Q: What does DFT-LDA give for ordered Zr5Al0.5Ga0.5Sn3 (P-31m, trigonal)?
A: The average volume per atom is 20.3 Å³ per atom.

Q: What does DFT (PBEsol) give for MoSi3C4 (P3m1)?
A: The average volume per atom is 10.9 Å³ per atom.

Experiment gives Ag (P63/mmc) a volume of 17.81 Å³/atom (diffraction).
Task: estimate the MACE-MPA-0 (machine-learned potential) result for hcp Ag (P63/mmc).
Answer: average volume per atom 18.0 Å³ per atom

Experimentally, H5As3O10 (P-1) has a volume of 10.29 Å³/atom (diffraction).
Q: What does rev-vdW-DF2 give for H5As3O10 (P-1, triclinic)?
A: The average volume per atom is 10.3 Å³ per atom.

Task: estimate the r2SCAN+D3(BJ) result for ZrSe2 (P21/c).
Answer: average volume per atom 23.2 Å³ per atom

Task: estimate the DFT-LDA result for ordered Cs0.5Rb0.5W2O6 (F-43m, cubic).
Answer: average volume per atom 15.0 Å³ per atom

Task: estimate the MACE-MPA-0 (machine-learned potential) result for Ti3Co3Si2Ge (P-6, hexagonal).
Answer: average volume per atom 13.2 Å³ per atom

Task: estimate the PET-MAD-S 1.6 (machine-learned potential) result for GeSiCSn (R3m, rhombohedral).
Answer: average volume per atom 18.5 Å³ per atom

Task: estimate the PET-OMat-S (machine-learned potential) result for TiLi intermetallic (P4/nmm, tetragonal).
Answer: average volume per atom 18.4 Å³ per atom

In the lab, Au (Fm-3m) shows a volume of 16.88 Å³/atom (293 K, diffraction).
Q: What does DFT (PBEsol) give for bcc Au?
A: The average volume per atom is 17.1 Å³ per atom.

Q: What does r2SCAN meta-GGA give for LaThZn intermetallic (Ima2, orthorhombic)?
A: The average volume per atom is 27.5 Å³ per atom.

Q: What does PET-OMat-S (machine-learned potential) give for nickel iron nitride (NiFe7N2) (P4/mmm, tetragonal)?
A: The average volume per atom is 10.9 Å³ per atom.

Q: What does PET-OMat-S (machine-learned potential) give for Na4PdAu3Pb4 intermetallic (C222, orthorhombic)?
A: The average volume per atom is 24.8 Å³ per atom.

Q: What does DFT (PBE) give for AuCuIn (Cmcm)?
A: The average volume per atom is 17.6 Å³ per atom.

Task: estimate the rVV10 result for WNbSe2Te2 (P3m1).
Answer: average volume per atom 24.8 Å³ per atom

Q: What does DFT (PBEsol) give for ruthenium nickel silicide (Ru2Ni3Si10) (Immm, orthorhombic)?
A: The average volume per atom is 13.7 Å³ per atom.

Experimentally, MoS2 (R3m) has a volume of 17.68 Å³/atom (diffraction).
Q: What does PET-MAD-S 1.6+D3(BJ) (machine-learned potential) give for 3R-MoS2 (R3m)?
A: The average volume per atom is 17.8 Å³ per atom.

Task: estimate the rev-vdW-DF2 result for SnPtS2Se2 (C2/m, monoclinic).
Answer: average volume per atom 22.4 Å³ per atom

When TiSi2 (Fddd) is measured, the volume is 14.14 Å³/atom (diffraction).
Task: estimate the DFT (PBE) result for C49 TiSi2 (Cmcm, orthorhombic).
Answer: average volume per atom 14.5 Å³ per atom

Task: estimate the PET-OMat-S+D3(BJ) (machine-learned potential) result for PbSiN2 (P3m1, trigonal).
Answer: average volume per atom 14.9 Å³ per atom

Q: What does DFT (PBEsol) give for BaMnAu2 intermetallic (P4/mmm, tetragonal)?
A: The average volume per atom is 21.8 Å³ per atom.

Experiment gives HgS (F-43m) a volume of 25.05 Å³/atom (diffraction).
Task: estimate the DFT (PBEsol) result for wurtzite HgS (P63mc, hexagonal).
Answer: average volume per atom 25.5 Å³ per atom

Task: estimate the GFN1-xTB (tight binding) result for Ga2AlPAs2 (Imm2, orthorhombic).
Answer: average volume per atom 22.7 Å³ per atom

Task: estimate the PET-OMat-S (machine-learned potential) result for ordered Zn0.5Cd0.5CO3 (R-3, rhombohedral).
Answer: average volume per atom 10.9 Å³ per atom

Q: What does DFT (PBEsol) give for ordered AlP0.75Sb0.25 (R3m, rhombohedral)?
A: The average volume per atom is 22.4 Å³ per atom.

Experiment gives MgRh2O4 (Fd-3m) a volume of 11.08 Å³/atom (diffraction).
Task: estimate the PBE+U result for spinel MgRh2O4 (Fd-3m).
Answer: average volume per atom 11.5 Å³ per atom

As measured, NiMnSb (F-43m) has a volume of 17.16 Å³/atom (diffraction).
Q: What does DFT (PBE) give for half-Heusler NiMnSb (F-43m, cubic)?
A: The average volume per atom is 17.1 Å³ per atom.

Q: What does PBE+D3(BJ) give for Sc2F3Br3 (R3, rhombohedral)?
A: The average volume per atom is 23.1 Å³ per atom.

Q: What does DFT (PBEsol) give for Ta3Nb3Fe7 intermetallic (R3m, rhombohedral)?
A: The average volume per atom is 13.5 Å³ per atom.

Task: estimate the PET-MAD-S 1.6 (machine-learned potential) result for ordered Zn0.5Hg0.5S0.75Se0.25 (Pmm2, orthorhombic).
Answer: average volume per atom 23.4 Å³ per atom

Task: estimate the DFT (PBEsol) result for MoPb2 intermetallic (P6422, hexagonal).
Answer: average volume per atom 21.5 Å³ per atom

Q: What does DFT (PBE) give for MoGeSi (I4mm)?
A: The average volume per atom is 14.5 Å³ per atom.